DFT results

* YbO (Fm-3m): HSE06 computed energy gap 0.63 eV [lab value: YbO (Fm-3m): band gap = 0.25 eV (film, optical absorption)]